Computed values

| compound | symmetry | case | functional | calculated electronic band gap [eV] | experimental value |
|---|---|---|---|---|---|
| (110)-oriented zinc-blende GaAs surface | - | 6.0 Å film | revTPSS | 0.17 | bulk GaAs (zincblende, F-43m): band gap = 1.42 eV (300 K, spectroscopic ellipsometry) |
| (001)-oriented rock-salt MgO surface | - | 4.2 Å film | PW91 | 3.31 | bulk MgO (Fm-3m): band gap = 7.8 eV (direct) |
| (100)-oriented monoclinic IrTe2 surface | C2/m, #12 | 10.0 Å film | WC | 0.00 | bulk IrTe2 (C2/m): band gap = 0 eV (a metal, no gap) |
| (111)-oriented vacancy-ordered double perovskite Cs2SnBr6 surface | Fm-3m, #225 | 12.5 Å film | DFT (PBEsol) | 1.54 | - |
| cubic In3GaP4 | P-43m, #215 | - | GW (G₀W₀@PBEsol) | 1.33 | In0.75Ga0.25P (P63mc): band gap = 1.6 eV (nanostructure, 10 K, photoluminescence assigned to band-to-band emission) |
| (0001)-oriented ilmenite LiNbO3 surface | - | 18.9 Å film | B3LYP+D3(BJ)-ATM | 5.85 | bulk LiNbO3 (R3c): optical gap = 3.78 eV |
| (110)-oriented tetragonal SnS2 surface | I-42d, #122 | 7.6 Å film | HSEsol | 2.31 | bulk SnS2 (2H, P-3m1): band gap = 2.2 eV (indirect) |
| PdPb4 | Ccce | - | DFT (PBE) | 0.00 | - |